Formula  Symmetry  Case  Functional  V/N [Å^3/atom]  lab value
In3P2As  Pmm2, #25  (001) plane strained biaxially by -2%  GFN1-xTB (tight binding)  26.6  -
CuInW2O8  C2/c, #15  -  GGA-PBEsol  11.5  volume 11.68 Å³/atom (diffraction)
ThCr2Si2-type LaCo2P2  -  -  GGA-PBE  16.0  -
ZrTiVN3  P3m1, #156  uniaxial strain ∥ [1-100]: +0.8%  PET-OMAD-S (machine-learned potential)  9.8  -
ordered Sb2P1.5As1.5Al  P3m1, #156  -  GGA-PBE  31.4  -
InNbO4  Cmmm, #65  -  LDA  12.1  InNbO4 (P2/c): volume 11.96 Å³/atom (diffraction)
CdZnAsCl  P3m1, #156  -  PBE+D3(BJ)  25.7  -
pyrite RuS2  -  under 6 GPa  r²SCAN  14.4  RuS2 (Pa-3) at ambient pressure: volume 14.72 Å³/atom (diffraction)
BaFe2S4  P6322  -1% uniaxial strain along [11-20]  PET-OMat-S (machine-learned potential)  24.3  -
SnZn3S4  Pm, #6  -  rev-vdW-DF2  24.1  -
TiNiSi-type MnNiGe  -  uniaxial strain ∥ [010]: +3.6%  PET-OMat-S (machine-learned potential)  13.2  -
ilmenite-type ZnTiO3  R-3  +2.4% biaxial strain in the (11-20) plane  MACE-MPA-0 (machine-learned potential)  11.0  -
MoB2  P63/mmc, #194  -  MACE-MPA-0 (machine-learned potential)  9.3  MoB2 (P6/mmm): volume 8.36 Å³/atom (diffraction)
ZnO  -  uniaxial strain ∥ [0001]: +1%  Tersoff (force field)  11.8  unstrained ZnO (P63mc): volume 11.90 Å³/atom (293 K, diffraction)
TaSbO5  I4mm, #107  -  GGA-PBE  19.0  -
TaWNbP3  P3m1  -  MACE-MPA-0 (machine-learned potential)  15.0  -